When W3MoO12 (I4mm) (+1.2% biaxial strain in the (001) plane) is calculated with DFT-PBEsol, the calculated smallest direct gap is 0.326 eV.

When trigonal Ag6ScAl5O12 (#162) is calculated with DFT-PBEsol, the volume is 11.4 Å³/atom.

We ran PBE+U on monoclinic Li5V2Fe5O12 (#5) and found that its volume is 9.6 Å³/atom.

We ran optB88-vdW on trigonal Hf2ZrO6 (#164) and found that its calculated smallest direct gap is 3.730 eV.

We ran DFT-PBEsol on anatase TiO2 (#141) (anatase polymorph as input) and found that its formation energy is -3.16 eV/atom. Measurements on TiO2 (I41/amd) find a formation enthalpy of -938.7 kJ/mol, or -3.243 eV/atom (298 K, NIST-JANAF thermochemical tables).

We ran DFT-PBEsol on hexagonal InVC2 (#186) (remark: doubtful) and found that its mean electronic relative permittivity is 21.07 and its long-wavelength refractive index (mean over directions) is 4.591.

When Fe2Co3Pd3 (Fmmm) is calculated with DFT-PBE, the density of states within about 0.2 eV of the Fermi level is 0.821 states/eV per atom, the spin polarisation near the Fermi level is -68.90 % and the largest spin moment on one atom is 2.962 μB.

When hexagonal MoSeTe (#187) is calculated with optB88-vdW (remark: doubtful), the hole mass (harmonic mean over directions) is 1.024 m_e.